DFT results

## hafnium chromium phosphide (HfCrP) (P-62m)
PET-OMat-S (machine-learned potential) results
lowest optical phonon at the zone centre (negative if imaginary): 106.7 cm⁻¹

## Fe-Ni compound Fe3Ni2 (Pmna), (001) slab, 11.3 Å film
PBEsol+DMFT results
calculated band gap: 0.0 eV

## ScCoBN (P4/nmm), neutral Co-on-Sc antisite, 32-atom cell
HSEsol results
remark: doubtful
net spin moment of the cell: 4.707 μB

## V-Mn-Al compound V12MnAl3 (Pmmm), neutral Vac_Al (site 1 of 2), 32-atom cell
PBEsol results
density of states within about 0.4 eV of the Fermi level: 1.211 states/eV per atom

## Ti-Ta-W-Mo compound Ti2TaW2Mo4 (C2/m)
PBEsol results
lowest optical phonon at the zone centre (negative if imaginary): 124.4 cm⁻¹

## Ti-Nb-Al compound TiNb3Al12 (Im-3m)
MACE-MPA-0 (machine-learned potential) results
volume: 16 Å³/atom

## Mo5B2P (I4/mcm)
PBEsol results
formation energy: -0.5 eV/atom

## Ba-Pd-Ga compound BaPd2Ga (R-3m), (10-10) slab, 7.6 Å film
HSE06 results
remark: doubtful: it includes the strain energy of another functional's geometry
surface energy: 0.9 J/m2

## HgAgSBr (Pmma), P_S, 1 in 8
HSE06 results
calculated widest gap near the Fermi level: 1.804 eV
calculated gap between filled and empty levels: 0.000 eV

## Y-Sc compound YSc2 (P-3m1), Zr_Y, 1 in 9
PBEsol results
substitution energy: 0.0 eV

## Yb-Zn compound YbZn11 (I4_1/amd)
r2SCAN results
lattice constant a: 10.46 Å
lattice constant c: 6.707 Å

## MnNi3 (I4/mmm), (100) surface, 3.5 Å film
PET-OMat-S (machine-learned potential) results
remark: not the ground state
surface energy: 2.2 J/m2

## ordered Ba0.5Ca0.5RhGe (P4mm)
PBEsol+DMFT results
largest lasting moment of a d shell in the paramagnet: 0.044 μB
largest instantaneous moment of a d shell: 1.159 μB

## MnFe3Ni4 (P2/m), neutral Mn-on-Ni antisite (next to 8 Fe and 4 Ni), 32-atom cell, from the pure elements
PBEsol results
remark: doubtful
formation energy: 0.1 eV

## MoCoNi2 (I4/mmm)
PBEsol results
volume: 11 Å³/atom

## barium palladium silicide (BaPd6Si4) (P-6m2), neutral Si_i, 33-atom cell, from the pure elements
r²SCAN+D3(BJ)+SOC results
remark: doubtful: it includes the strain energy of another functional's geometry
formation energy: 1.7 eV

## dititanium carbide (I4_1/amd), Ta_Ti, 1 in 16
vdW-DF-cx results
remark: doubtful: it includes the strain energy of another functional's geometry
substitution energy: 0.2 eV

## Ba-Au-Ni-Sn compound BaAuNiSn2 (P4/nmm)
PBEsol results
lowest optical phonon at the zone centre (negative if imaginary): 26.66 cm⁻¹

## cesium aluminum selenide (CsAlSe2) (C2/c), (001) slab, 5.5 Å film
HSE06 results
electron affinity: 2.0 eV

## Rh-In compound Rh3In4 (R-3m)
PBEsol results
density of states within about 0.2 eV of the Fermi level: 0.499 states/eV per atom

## Sc-Ru-Ga compound ScRuGa (P-62m), neutral Sc_Ru, 27-atom cell, from the pure elements
HSE06 results
remark: doubtful: it includes the strain energy of another functional's geometry
formation energy: 1.2 eV

## Ta-V-Mn compound TaV2Mn3 (P4/mmm), (110) slab, 8.2 Å film
r²SCAN+rVV10 results
remark: doubtful
magnetic moment: 0.4 μB/atom

## Ba2WO5 (Pnma), Mg substituting for W, 1 in 4
LDA results
calculated widest gap near the Fermi level: 1.788 eV
calculated gap between filled and empty levels: 0.000 eV
measured: undoped Ba2WO5 (Pnma): band gap = 3.9 eV (powder, UV-vis diffuse reflectance)

## ScAsTe (P4/nmm)
PBEsol results
density of states within about 0.4 eV of the Fermi level: 0.317 states/eV per atom